Computed values

We ran r2SCAN on K5IO6 (Cm) and found that its atomic volume is 17.1 Å³/atom.

When Mn2TiTcO6 (R3) is calculated with r²SCAN+U, the ρ is 5.26 g/cm^3 and the energy above the convex hull of competing phases is -1 meV per atom.

When cobalt metavanadate (C2) is calculated with r2SCAN, the atomic volume is 21.8 Å³/atom. When CoV2O6 (P-1) is measured, the volume is 11.04 Å³/atom (diffraction).

When KNaSi8 (Pm) is calculated with r²SCAN+rVV10, the atomic volume is 21.1 Å³/atom.

When Cs3VBr2Cl3 (Cmcm) is calculated with r²SCAN+U, the maximum on-site magnetic moment is 2.42 Bohr magnetons, the magnetisation μ0M is 0.00 T and the ferromagnetic stabilization energy relative to the lowest competing magnetic order is -122 meV per magnetic atom.

When NaMn2SbTe (I4_1md) is calculated with r2SCAN, the maximum on-site magnetic moment is 4.17 Bohr magnetons, the magnetisation μ0M is 0.00 T and the ferromagnetic stabilization energy relative to the lowest competing magnetic order is -326.7 meV per magnetic atom.

We ran r2SCAN on MgB2C2 (Imm2) and found that its formation energy per atom is -0.17 eV/atom.

We ran r²SCAN+rVV10 on CsSbBr6 (C2/c) and found that its formation energy per atom is -0.94 eV/atom.

When CsCr3O8 (P-3) is calculated with r2SCAN, the ρ is 3.53 g/cm^3 and the cohesive energy of the solid is 4.89 eV/atom.

We ran HSE06 on CsCl-type cesium iodide and found that its atomic volume is 50.2 Å³/atom. As measured, it has a volume of 47.62 Å³/atom (diffraction).

When La2Y4O9 (C2/m) is calculated with r2SCAN, the formation energy per atom is -3.76 eV/atom.

When RbFe2O2(PO4) (I-42d) is calculated with r2SCAN, the calculated smallest valence-to-conduction band separation at the same k-point is 2.75 eV.